Computed values

IrInGe (P4/nmm) / r²SCAN / states at the Fermi level per eV per atom of its element (Ir 5d): 0.44 / states at the Fermi level per eV per atom of its element (In 5s): 0.061 / states at the Fermi level per eV per atom of its element (In 5p): 0.33 / states at the Fermi level per eV per atom of its element (Ge 4s): 0.047 / states at the Fermi level per eV per atom of its element (Ge 4p): 0.34
Co10SnB3 (Fm-3m) / r²SCAN / net spin moment (with spin-orbit coupling): 11.37 μB per formula unit
TlNiNpSe3 (P21/m) / r2SCAN+rVV10 / volume: 27.2 Å³/atom
BaLaInSe4 (P21/m) / r2SCAN+rVV10 shifted to the HSE06 gap / refractive index at long wavelengths: 2.51 / electronic permittivity: 6.29 / refractive index at 589 nm: 2.71 / birefringence at long wavelengths: 0.061 / birefringence at 589 nm: 0.053 / onset of direct absorption at 1 per μm: 2.79 eV
RbKHF (R3m) / r²SCAN / field gradient Vzz (F): -0.22 ×10²¹ V/m² / field gradient's asymmetry (F): 0.00
BP (boron phosphide) (R-3m) / r²SCAN / distance to the next valence band: 0.25 eV
YMgRh4Sb2 (R-3m) / r²SCAN / states at the Fermi level per eV per atom of its element (Y 4d): 0.68 / states at the Fermi level per eV per atom of its element (Rh 4d): 0.56 / states at the Fermi level per eV per atom of its element (Sb 5s): 0.028 / states at the Fermi level per eV per atom of its element (Sb 5p): 0.32
Zr6CuZn5 (Immm) / r²SCAN / shear modulus: 42.3 GPa / Young's modulus: 113 GPa / Poisson ratio: 0.34 / density: 7.13 g/cm³ / hydrostatic bulk modulus: 115 GPa / universal anisotropy index: 1.4
ZrRu2RhB (P4/mmm) / r²SCAN / electrons per atom (filled shells, B 2p): 2.4 / band centre from the Fermi level (filled shells, B 2p): -4.65 eV
CeYPdSe3 (Cmcm) / HSE / theoretical band gap: 1.07 eV
α-lanthanum disulfide / r²SCAN / electron mass (at 2° from the normal to the ab plane): 0.38 m_e / electron mass (along b): 0.40 m_e / electron mass (at 2° from a): 0.64 m_e
Rb2BaPa2S7 (I4/mmm) / r2SCAN+rVV10 / band centre from the valence band top (filled shells, Pa 5f): -1.40 eV / electrons per atom (filled shells, S 3p): 4.6 / band centre from the valence band top (filled shells, S 3p): -1.78 eV
TiRh5Al4 (P4/mmm) / r²SCAN / mean Bader charge (Ti): 1.47 e / mean Bader charge (Rh): -1.96 e / mean Bader charge (Al): 2.08 e
Zr2PSe2 (R-3m) / r2SCAN+rVV10 / volume: 22.4 Å³/atom
Mn2Ni (Pnma) / r²SCAN / largest spin moment within a sphere: 3.70 μB / best other order less best altermagnet: -51 meV per magnetic atom
MgCuBi (P63mc) / r²SCAN / unscreened plasma energy of free electrons: 2.98 eV / least unscreened plasma energy over polarisations: 2.90 eV / lowest plasmon: 13.55 eV / sunlight absorbed by an opaque piece: 46 % / daylight through a 10 nm film: 10 % / width of hyperbolic range: 0.00 eV
Rb2CrCl5 (P4/mmm) / r2SCAN+U+rVV10 / quadrupole coupling size (Cr): 23.4 MHz / highest NQR line (Cr): 11.7 MHz
SnAs2Te4 (Cmcm) / r2SCAN+rVV10 / mean Bader charge (Sn): 0.66 e / mean Bader charge (As): 0.20 e / mean Bader charge (Te): -0.26 e
Li5ReO6 (C2/m) / r2SCAN shifted to the HSE06 gap / refractive index at long wavelengths: 2.19 / electronic permittivity: 4.79 / refractive index at 589 nm: 2.30 / birefringence at long wavelengths: 0.044 / birefringence at 589 nm: 0.056 / Abbe number: 14
BaPd2InSb (P4/nmm) / r2SCAN+rVV10 / mean Bader basin volume (Ba): 26.2 Å³ / mean Bader basin volume (Pd): 23.7 Å³ / mean Bader basin volume (In): 22.4 Å³ / mean Bader basin volume (Sb): 25.7 Å³
CuInZrTeSe2 (Cmcm) / HSE / theoretical least direct gap: 0.45 eV / theoretical band gap with spin-orbit coupling: 0.20 eV / theoretical least direct gap with spin-orbit coupling: 0.35 eV
LaMgAg2 (R-3m) / r²SCAN / resistivity times mean free path along worst axis: 19.3 ×10⁻¹⁶ Ω m²
Ti5Zn2Ga (I4/mmm) / r²SCAN / unscreened plasma energy of free electrons: 3.48 eV / least unscreened plasma energy over polarisations: 2.16 eV / lowest plasmon: 15.76 eV / plasmonic quality −ε1/ε2 at 633 nm: 0.06 / sunlight absorbed by an opaque piece: 42 % / daylight through a 10 nm film: 23 %
YNiGa3 (I-4m2) / r²SCAN / mean interband ε2 from 800 to 2500 nm: 25
Mg3Ag12In (P4/mmm) / r²SCAN / interband ε2 (0.5 eV): 67 / interband ε2 (0.75 eV): 18 / interband ε2 (1 eV): 7.0 / interband ε2 (1.25 eV): 3.5 / interband ε2 (1.5 eV): 2.2 / interband ε2 (2 eV): 2.4
KAg2NpBr8 (P-1) / HSE / theoretical least direct gap: 0.52 eV
FeCrO3 (R-3) / HSE / theoretical least direct gap: 2.82 eV; vs lab value: FeCrO3 (alloy, R-3c): band gap 1.67 eV (diffuse reflectance at room temperature)
RbAs2S4 (P-1) / r2SCAN+rVV10 / bulk over shear modulus: 1.36 / longitudinal sound speed: 3.15 km/s / transverse sound speed: 1.92 km/s / mean sound speed: 2.12 km/s / Debye temperature: 216 K / minimum lattice thermal conductivity: 0.46 W/(m K)
BaNi2Sn2 (C2/m) / r²SCAN / unscreened plasma energy of free electrons: 3.60 eV / least unscreened plasma energy over polarisations: 3.46 eV / lowest plasmon: 11.56 eV / plasmonic quality −ε1/ε2 at 633 nm: 0.25 / sunlight absorbed by an opaque piece: 47 % / daylight through a 10 nm film: 41 %
CaLa2VO6 (R-3) / r2SCAN+U / hole mass (in the ab plane): 19 m_e / hole mass (along c): 24 m_e
La3Sb2O (Pnma) / r2SCAN+rVV10 / theoretical band gap with spin-orbit coupling: 0.00 eV
Pd20Sb7 (R-3) / r²SCAN / colour CIELAB (L*): 78 / colour CIELAB (a*): 0.00 / colour CIELAB (b*): 7 / colour CIELAB (C*): 7